Simulation summary

* rhombohedral WMoZn12 (space group R-3m), -3% biaxial strain in the (0001) plane: DFT-PBE volume 15.6 A^3/atom
* CaMgFe4O8 (space group R3m): rigid-ion Morse (force field) volume 11.0 A^3/atom
* Pt3Ge2 (space group Cmcm): DFT-PBEsol volume 16.0 A^3/atom; vs expt.: Pt3Ge2 (Pnma): volume = 15.83 Å³/atom (diffraction)
* trigonal SnSi2C3 (space group P3m1): DFT-PBEsol volume 12.1 A^3/atom